First-principles data

| compound | space group | case | experiment | functional | remark | result |
|---|---|---|---|---|---|---|
| Al5As4Sb | I-4 | - | - | PET-MAD-S 1.6 (machine-learned potential) | - | bulk modulus 63 GPa |
| monoclinic Sr2CaSnTe3Se | Pm, No. 6 | - | - | GGA-PBEsol | - | longitudinal speed of sound in a polycrystal 3.747 km/s; transverse speed of sound in a polycrystal 2.141 km/s; elastic Debye temperature 222.2 K |
| half-Heusler NaMgP | F-43m, No. 216 | - | - | GGA-PBEsol | - | volume 21.0 Å³/atom |
| monoclinic Cs2MoO2S2 | C2/c, No. 15 | - | - | HSE | - | calculated smallest direct gap 3.340 eV |
| fluorite-type BaBr2 | - | - | BaBr2 (Pnma): volume 33.90 Å³/atom (diffraction) | MS-B86bl | - | volume 40.3 Å³/atom |
| rhombohedral Al5B2P2As5 | R3m, No. 160 | - | - | PET-MAD-S 1.6 (machine-learned potential) | - | elastic constant C44 46.89 GPa; Poisson's ratio (Hill average) 0.239; Vickers hardness (empirical estimate) 7.849 GPa; longitudinal speed of sound in a polycrystal 6.497 km/s; transverse speed of sound in a polycrystal 3.804 km/s; elastic Debye temperature 465.9 K |
| cubic TiZrMoIr | F-43m, No. 216 | - | - | PET-OMat-S (machine-learned potential) | without LO-TO splitting | top optical phonon 238 cm-1 |
| orthorhombic Y3BiO4Se2 | Amm2, No. 38 | - | - | GGA-PBEsol | - | static permittivity 36.0 |
| orthorhombic SrPbSn2O6 | Imm2, No. 44 | - | - | GGA-PBEsol | - | energy of formation -1.89 eV/atom |
| cubic Y2PdAg | Fm-3m, No. 225 | - | - | TPSS | - | energy of formation -0.56 eV/atom |
| tetragonal MgZnSSe | P-4m2, No. 115 | +1% biaxial strain in the (001) plane | - | r²SCAN+D4 | - | static permittivity 7.8 |
| tetragonal Zn3Ir | I4/mmm, No. 139 | - | - | PET-OMAD-S (machine-learned potential) | - | volume 13.5 Å³/atom |
| CaCdSn2P4 | I-4 | - | - | r²SCAN | without LO-TO splitting | top optical phonon 347 cm-1 |
| spinel Ni2GeO4 | - | at 16 GPa | - | HSE | - | lowest optical phonon at the zone centre (negative if imaginary) 177.2 cm⁻¹ |
| monoclinic In3Ga2P2Sb3 | C2, No. 5 | +1.6% biaxial strain in the (010) plane | - | GGA-PBEsol | - | lowest optical phonon at the zone centre (negative if imaginary) 57.40 cm⁻¹ |
| Ge2STe | Cm | - | - | B3PW91 | - | calculated smallest direct gap 1.322 eV |
| alpha-GeTe | R3m | -2.4% biaxial strain in the (10-10) plane | unstrained GeTe (R3m): optical gap 0.8 eV (crystalline, approximate absorption edge, probably Burstein-shifted above the true gap) | HSE | - | calculated band gap 0.61 eV |
| tetragonal LiAg4Cl5 | I4/m, No. 87 | - | - | GGA-PBEsol | - | bulk modulus 51 GPa |
| Ca2PdSe | R-3m | - | - | GGA-PBEsol | - | volume 25.0 Å³/atom |
| Y3NiCu2Al3 | P-62m | - | - | HSE | - | density of states within about 0.2 eV of the Fermi level 0.585 states/eV per atom |
| tetragonal Zr2Nb | I4/mmm, No. 139 | - | - | LAK | - | volume 22.6 Å³/atom |
| orthorhombic CsO | Cmce, No. 64 | +0.75% uniaxial strain along [010] | - | GLLB-SC | - | calculated smallest direct gap 5.139 eV |
| InN | P-6m2 | - | - | r²SCAN | - | density of states within about 0.2 eV of the Fermi level 0.104 states/eV per atom |
| orthorhombic HfSc2Mn3Ge3 | Amm2, No. 38 | - | - | PET-OMat-S (machine-learned potential) | - | volume 16.3 Å³/atom |